Calculated properties

formula; symmetry; case; theory; remark; result; lab value
Hf2AlGe3; Amm2; (100) surface, ending in HfGe2 over HfAlGe; r²SCAN; -; electron work function 4.22 eV; -
monoclinic zirconium dioxide; P2₁/c; Cl_{O}–Mg_{Zr} pair; HSE06; -; "E_b (positive if bound) for Cl_{O}• + Mg_{Zr}′′ ⇌ (Cl_{O}-Mg_{Zr})′ 1.66 eV; E_b (positive if bound) for Cl_{O}× + Mg_{Zr}′′ ⇌ (Cl_{O}-Mg_{Zr})′′ 1.33 eV"; -
Cu2B2SeS3; C2; (20-1) surface, ending in S over B, from the bulk band edges; HSE06; -; electron affinity χ 3.52 eV; -
Y₅Ir₁.₅Rh₀.₅In₄; Pbam; substitutionally disordered alloy; r²SCAN; -; "alloy mixing energy E_mix -0.7 meV/atom; interaction parameter of mixing Ω_mix -0.021 eV per shared site; density 7.78 g/cc; excess volume over the linear Vegard interpolation between end members 0.0 %"; -
Sr2FeMoO6; I4/m; (001) surface, ending in half a plane of Sr2O2 over FeMoO4; r²SCAN; -; specific surface energy 1.21 J/m²; -
vanadyl difluoride(010) slab; P1; top layer 2 O, then VF, from the bulk band edges; r2SCAN+U; -; electron affinity χ 6.52 eV; -
high-temperature hexagonal barium monoaluminate; -; Va_{O} center, crystallographic site 2c: x/a = 1/3, y/b = 2/3, z/c = 0.25; DD-RSH-CAM; "further charges may be stable; The perfect crystal gains by a distortion that a defect or a carrier set off in another calculation, so it is probably unstable at 0 K, and these numbers are for the undistorted form"; "(+2/+1) charge transition level above the VBM 4.32 eV; (+2/+1) charge transition level below the CBM 3.49 eV; (+1/0) charge transition level above the VBM 4.76 eV; (+1/0) charge transition level below the CBM 3.05 eV"; -
wurtzite GaN; P63mc; Mn on Ga's site next to S on N's site; HSE06; -; "E_b (positive if bound) for Mn_{Ga}• + S_{N}• ⇌ (Mn_{Ga}-S_{N})•• -0.25 eV; E_b (positive if bound) for Mn_{Ga}× + S_{N}• ⇌ (Mn_{Ga}-S_{N})• 0.31 eV; E_b (positive if bound) for Mn_{Ga}′ + S_{N}• ⇌ (Mn_{Ga}-S_{N})× 0.71 eV"; -
CrAlSe₃(010) slab; Cmc2₁; top layer Se, then Se and Al, from the bulk band edges; HSE06; -; ionization potential 6.20 eV; -
ScSe₂(010) slab; P-1; top layer Se, then Se and Sc, from the bulk band edges; r2SCAN+rVV10; -; electron affinity χ 4.97 eV; -
Al₂Ga₉Y₃(011) slab; Immm; top layer half a plane of Ga, then Ga and Y; r²SCAN; -; electron work function 4.25 eV; -
BiAs₃S₆(001) slab; P2₁/m; top layer S, then As and S and, on the other side, top layer S, then As, S and As; r2SCAN+rVV10; -; "surface energy γ̄ (mean of top and bottom surfaces) 0.23 J/m²; energy separation of unfilled surface states below the conduction-band bottom 0.39 eV; average tensile surface stress (τ_11 + τ_22)/2 0.1 N/m"; -
ScNdSb(103) slab; I4/mmm; top layer half a plane of Sc, then Sb; r2SCAN+rVV10; -; average surface stress (f_xx + f_yy)/2 (positive in tension) 1.2 N/m; -
chalcopyrite copper gallium selenide(101) slab; -; top layer Se, then Ga, Se and Ga, from the bulk band edges; HSE06; -; ionization potential 5.64 eV; -
Mg₂SrN₂; P-3m1; Va_{Sr} center, at the chemical potential limit most favorable to the defect; r2SCAN with HSE06 band edges; further charges may be stable; energy of defect formation with the Fermi level at the gap centre 2.68 eV; -
monoclinic HfO2; P21/c; Nb on Hf's site next to Y on Hf's site; HSE06; the host may rearrange around Y_Hf(+1); E_b (positive if bound) for Fermi level at the host's own trapped hole's level 0.01 eV; -
perovskite bismuth indate; Pna2₁; Sn_{Bi} center; r2SCAN with HSE06 band edges; -; PL FWHM (300 K, hole capture, initial charge -1) 0.60 eV; -
copper indium sulfide(010) slab; Pna2₁; top layer S, then CuIn, from the bulk band edges; r²SCAN; -; ionization potential 5.21 eV; CuInS2 (I-42d): ionisation energy = 5.05 eV
RhYLa₂O₆; P2₁/c; Mg_{Y} center, at the chemical potential limit most favorable to the defect; r2SCAN with HSE06 band edges; further charges may be stable; formation energy at the VBM for charge state -1 0.92 eV; -
Ga₂Y₄O₉; P2₁/c; Mg_{Y} center, site multiplicity 4, Wyckoff letter e, coordinates 0.27 0.1 0.8; HSE06; -; "(0/-1) charge transition level above the VBM 0.88 eV; (0/-1) charge transition level below the CBM 4.45 eV"; -
monoclinic molybdenum dioxide(010) slab; -; top layer O, then O and 2 Mo; r²SCAN; -; electron work function 6.12 eV; MoO2 (monoclinic distorted rutile, P21/c): work function = 5.15 eV (VLEED)
LaTaGe3; P63/mmc; (10-10) surface, ending in Ge over La; r²SCAN; -; electron work function 3.89 eV; -
CdLi₂SiS₄(120) slab; Pmn2₁; top layer Li, then S, Cd, half a plane of S and S, from the bulk band edges; HSE06; -; electron affinity χ 2.72 eV; -
Pt₀.₀₆₇Mg₀.₉₃₃S; Fm-3m; substitutionally disordered alloy; r²SCAN; -; "mean first-shell distance R for Mg–S pairs 2.61 angstrom; mean first-shell distance R for Pt–S pairs 2.60 angstrom"; -